Crystal	Symmetry	Case	experiment	Theory	Remark	Result
CaScMn2Ge2 (calcium scandium manganese germanide)	P-3m1	↑↑↓	-	GGA-PBEsol	-	net magnetic moment 0.38 μB per atom
PtZrSe3Te	Pm	-1.5% uniaxial strain parallel to [001]	-	r2SCAN+rVV10	-	longest distance from Pt to its first shell of neighbours 2.695 Å; mean transverse strain 0.420 %
CrHfF6 (chromium hafnium fluoride)	I4/mmm	(001)-layered antiferromagnetic order	-	SCAN+rVV10	doubtful: it includes the strain energy of another functional's geometry	energy relative to the ferromagnetic start -2.05 meV per Cr atom
PbNiC2O6	R-3m	external pressure of 7.5 GPa	-	HSE	-	largest spin moment on one atom 1.760 μB
Au2Ag6As (gold silver arsenide)	Immm	constrained to the Au2Ag6Sb lattice	-	r²SCAN	-	calculated band gap 0.00 eV
Ti-Co-Zn compound Ti4CoZn3	P4/mmm	-	-	r²SCAN	-	bulk modulus 138 GPa
Rh-Co-Ir-Al compound RhCo2Ir2Al5	P4/mmm	-	-	GGA-PBEsol	-	elastic constant C13 143.3 GPa; elastic constant C33 371.9 GPa; elastic constant C44 137.2 GPa; largest spin moment on one atom 0.336 μB; Poisson's ratio (Hill average) 0.258; longitudinal speed of sound in a polycrystal 6.256 km/s
Fe-Ir-Au compound Fe2Ir4Au3	C2/m	-	-	HISS	-	calculated band gap 0.00 eV
V-Au compound VAu2	Immm	-	-	GGA-PBEsol	not the ground state	density of states within about 0.2 eV of the Fermi level 1.090 states/eV per atom; mean Fermi velocity 2.232 10⁵ m/s; spin polarisation near the Fermi level 70.08 %; shear modulus (Hill average) 48.90 GPa; Young's modulus (Hill average) 134.0 GPa; largest spin moment on one atom 1.552 μB
Zn3Al2S5Se	R3	+1% biaxial strain in the (0001) plane	-	GGA-PBEsol	-	onset of strong absorption (10 per μm) 3.457 eV; reflectance at 589 nm 21.26 %; refractive index at 589 nm 2.711; extinction coefficient at 589 nm 0.001; refractive index at 193 nm 2.438; extinction coefficient at 193 nm 2.054
MgZn3Te4 (magnesium zinc telluride)	P-43m	-	MgZn3Te4 (alloy, F-43m): band gap = 2.4 eV (UV-vis-NIR transmittance)	GW (G0W0 from HSE06)	-	calculated smallest direct gap 2.777 eV
Cr-W-Pt compound CrWPt6	P-6m2	-	-	HISS	-	spin polarisation near the Fermi level 0.69 %; largest spin moment on one atom 3.571 μB